{"formula": "InTeS", "sg": "Cmcm", "xc": "DFT-r2SCAN", "volume [Å³ per atom]": 27}
{"formula": "GaRbGeBr6", "sg": "P312", "xc": "PET-OMat-S (machine-learned potential)", "volume [Å³ per atom]": 37}
{"formula": "AlInSe3", "sg": "C2/m", "case": "at 1.5 GPa", "xc": "vdW-DF-cx", "volume [Å³ per atom]": 25}
{"formula": "Lu3LiAl2", "sg": "P4/mmm", "xc": "DFT-PBEsol", "volume [Å³ per atom]": 22}
{"formula": "potassium metagallate", "sg": "I-42d", "xc": "OFR2", "volume [Å³ per atom]": 15, "observed": "KGaO2 (Pbca): volume 15.07 Å³/atom (diffraction)"}
{"formula": "MgAg3", "sg": "Pmmm", "xc": "SevenNet-0 (machine-learned potential)", "volume [Å³ per atom]": 18, "observed": "MgAg3 (Pm-3m): volume 17.34 Å³/atom (diffraction)"}
{"formula": "strontium telluride", "sg": "P63/mmc", "xc": "PET-OMAD-S+D3(BJ) (machine-learned potential)", "volume [Å³ per atom]": 35}
{"formula": "Co2Si3", "sg": "P-3m1", "xc": "HSEsol", "volume [Å³ per atom]": 11}
{"formula": "2H-silver", "case": "biaxially strained by +2% in the (11-20) plane", "xc": "DFT (LDA)", "volume [Å³ per atom]": 17, "observed": "unstrained Ag (P63/mmc): volume 17.81 Å³/atom (diffraction)"}
{"formula": "ReB2-type ruthenium diboride", "sg": "P63/mmc", "case": "[0001] axis strained uniaxially by +2%", "xc": "DFT (LDA)", "volume [Å³ per atom]": 9, "observed": "unstrained RuB2 (Pmmn): volume 8.97 Å³/atom (diffraction)"}
{"formula": "ZnRhV", "sg": "P4/nmm", "case": "biaxially strained by -3% in the (001) plane", "xc": "DFT-PBEsol", "volume [Å³ per atom]": 13}
{"formula": "Ga4YBN6", "sg": "P3m1", "xc": "DFT-r2SCAN", "volume [Å³ per atom]": 12}